Calculated properties

hafnium monosilicide in Fm-3m, cubic was studied in MACE-MPA-0 (machine-learned potential), where its ΔHf equals -0.6 eV per atom. In experiments on HfSi (Pnma), the formation enthalpy is -142 kJ/mol (298 K).

In2Al3NSb4 in R3m was studied in SOGGA, where its calculated energy gap equals 0.0 eV.

Within PBEsol, ordered GeS0.75Te0.25 in C2/m, monoclinic is found to have a V/N of 21 A^3/atom.

Within SCAN0, C2Li2N2SSe in Pm, monoclinic is found to have a calculated energy gap of 6.2 eV.

KLuS2 in P63/mmc was studied in TASK, where its calculated energy gap equals 3.6 eV. Experiment gives KLuS2 (R-3m) an optical gap of 4.03 eV (at room temperature, by photoluminescence excitation, on Eu-doped single-crystalline platelets).

Within PET-MAD-S 1.6 (machine-learned potential), Al4As2NP in P-4m2, tetragonal is found to have a G_VRH of 54.98 GPa, a polycrystalline Young's modulus (Hill) of 136.6 GPa, an elastic constant C11 of 168.9 GPa, an elastic constant C12 of 34.41 GPa, an elastic constant C13 of 63.60 GPa and an elastic constant C33 of 133.5 GPa.

Within HSE06, BiScO3 in Pcca is found to have a calculated direct band gap of 3.467 eV.

PtSi4Zr4 in C2/m, monoclinic was studied in PET-OMat-S (machine-learned potential), where its G_VRH equals 85.57 GPa, its polycrystalline Young's modulus (Hill) equals 215.0 GPa, its Voigt-Reuss-Hill Poisson ratio ν_VRH equals 0.256, its vL (polycrystal) equals 6.050 km s⁻¹, its transverse elastic wave velocity in the polycrystal equals 3.464 km s⁻¹ and its θD from the mean sound velocity equals 442.2 K.

C6N4 in Pm-3m was studied in LDA, where its V/N equals 6 A^3/atom.

Au3V in P63/mmc, hexagonal was studied in PBEsol (remark: not the ground state), where its V/N equals 16 A^3/atom.

Within r2SCAN, ScAgIn2 in Fm-3m is found to have a cell parameter a of 6.975 angstrom, a mass density of 7.487 g/cm^3 and a ⟨dNN⟩ of 3.020 angstrom.

CO2 in P42/mnm (started as P41212) was studied in G0W0+BSE, where its Eb (lowest direct exciton) equals 4.692 eV and its index of refraction at 589 nm (excitons included) equals 1.480. Experiment gives CO2 (cubic) a refractive index of 1.4 (at 589 nm, solid CO2).

Within r2SCAN, hafnium sesquioxide in C2/m, monoclinic (uniaxial [010] strain of -1.5%) is found to have an electronic DOS in a window of about ±0.2 eV centered on the Fermi energy of 0.293 states/eV per atom, a strain-induced change in total energy of 1.529 meV atom⁻¹ and a uniaxial normal stress (compression negative) of -2.813 GPa.

Within SevenNet-l3i5 (machine-learned potential), F2SeTh in Pmmn, orthorhombic is found to have a G_VRH of 30.27 GPa, a polycrystalline Young's modulus (Hill) of 83.20 GPa, a Voigt-Reuss-Hill Poisson ratio ν_VRH of 0.374, a vL (polycrystal) of 4.279 km s⁻¹, a transverse elastic wave velocity in the polycrystal of 1.918 km s⁻¹ and a θD from the mean sound velocity of 247.6 K.

Cd4HfO8Si in P2/m, monoclinic was studied in HSE06, where its average electron effective mass equals 0.26 m₀.

ordered TaSe0.25S2.75 in Pm, monoclinic was studied in rev-vdW-DF2, where its electronic DOS in a window of about ±0.4 eV centered on the Fermi energy equals 0.178 states/eV per atom.

CoGePtSi in P4mm, tetragonal was studied in PBEsol+DMFT, where its calculated energy gap equals 0.0 eV.

Within HSE06, B6Co12La in R-3m, rhombohedral is found to have a total magnetic moment per atom of 1.0 Bohr magnetons per atom. Experiment gives B6Co12La (R-3m) a saturation moment per atom of 0.285 μB (4 K, at 2 T).

Within EAM (force field), Al2Ni3PdZr2 in P3m1, trigonal is found to have a bulk modulus B0 of 115 GPa.

Within EAM (force field), Ti2Cu3 in Cmcm (remark: doubtful: it relaxed to a cell whose proportions differ from the given one's by over 8%) is found to have a bulk modulus B0 of 113 GPa.

Mg2HgCdTe4 in P3m1 (on the lattice of Mg2HgZnTe4) was studied in PBEsol, where its calculated energy gap equals 0.7 eV.

FeGe3Ir4Sr2 in P-4m2, tetragonal (ε = +1.5% along [110], all other strain components zero) was studied in r2SCAN, where its calculated energy gap equals 0.0 eV.

manganese gallium selenide in I-4, tetragonal (up-down-up-down spin configuration) was studied in PBEsol+U, where its maximum site-projected spin moment equals 4.345 μB and its E − E(FM start) equals -3.535 meV per Mn atom. As measured, MnGa2Se4 (I-4) has an ordered moment of 4.8 μB (for Mn, neutron powder diffraction at 4.2 and 3 K).

AsCd4ISe2 in Ama2, orthorhombic was studied in HSE06, where its V/N equals 31 A^3/atom.

WAs in Cmcm (-1.5% biaxial strain in the (001) plane) was studied in PBEsol, where its V/N equals 15 A^3/atom.

Within PBEsol, MnCo2Al in Fm-3m is found to have an electronic DOS in a window of about ±0.2 eV centered on the Fermi energy of 0.520 states/eV per atom, an average electron speed at the Fermi level of 1.632 10⁵ m/s, a spin polarisation in the vicinity of the Fermi level of 84.78 %, a G_VRH of 111.9 GPa, a polycrystalline Young's modulus (Hill) of 286.0 GPa and an elastic constant C11 of 296.0 GPa.

Ag4TeO5 in I4/m was studied in HSE06, where its calculated direct band gap equals 1.020 eV.

Within PET-MAD-S 1.6 (machine-learned potential), SnHg2STe2 in P3m1 (remark: without LO-TO splitting) is found to have a highest Γ-point phonon frequency of 204 cm^-1.

Within PBEsol, a sheet of TaMoS2Se2 is found to have an electronic DOS in a window of about ±0.2 eV centered on the Fermi energy of 0.568 states/eV per atom.

Within GFN1-xTB (tight binding), rhombohedral tungsten disulfide (uniaxial [1-100] strain of +1.5%) (remark: doubtful: it relaxed to a cell whose proportions differ from the given one's by over 8%) is found to have a strain-induced change in total energy of 2.265 meV atom⁻¹ and a uniaxial normal stress (compression negative) of 2.801 GPa.

CoTi5 in Cmmm, orthorhombic was studied in PBEsol, where its V/N equals 15 A^3/atom.

ordered SrSe0.5Te0.5 in P4/nmm, tetragonal was studied in PBEsol, where its average electron effective mass equals 0.20 m₀.